Simulation summary

With r2SCAN, we obtain for Nb3Sn (P42/n) a formation energy of 0.00 eV per atom. As measured, NbSn0.3333 (alloy, Pm-3n) has a formation enthalpy of -21.59 kJ/mol, or -0.1678 eV/atom (298 K, Knudsen effusion mass spectrometry at high temperature).
With r2SCAN, we obtain for orthorhombic CaYSi₂ (No. 51) a formation energy of -0.72 eV per atom.
Calculations on MgB (R-3m) with r²SCAN+rVV10 yield a formation energy of -0.13 eV per atom.
With r²SCAN+rVV10, we obtain for KDySe2 (R-3m) a formation energy of -2.06 eV per atom.
With r2SCAN, we obtain for monoclinic LaLu₈Y₇O₁₆(O₂)₈ (No. 8) a formation energy of -3.19 eV per atom.
Calculations on trigonal BaGeTeO₆ (No. 149) with r²SCAN+rVV10 yield a formation energy of -2.02 eV per atom.
Calculations on tetragonal distrontium iridium tetroxide (No. 139) with r2SCAN yield a formation energy of -2.17 eV per atom.
With r²SCAN+rVV10, we obtain for triclinic NiSb₇As₂₄Te₄₈ (No. 1) a formation energy of -0.01 eV per atom.